Calculated properties

Crystal  Symmetry  Case  measured  Method  Result
Y3Bi8InTa4O28  P2/m, no. 10  -  -  r2SCANh  calculated bandgap 3.4 eV
orthorhombic monostrontium ruthenate  -  transition: Curie  Curie-Weiss temperature 164 K (polycrystal, Curie-Weiss fit), spin stiffness 94.2 meV Å² (at 10 K, by inelastic neutron scattering, on coaligned single crystals)  r2SCAN fit to orders  mean-field estimate of the Curie point from Jij fitted to spin-configuration energies 787 K; paramagnetic Curie temperature θp by total-energy mapping of magnetic orders 787 K; magnon bandwidth from energy mapping 371 meV; Dsw (energy-mapping method) 566 meV Å²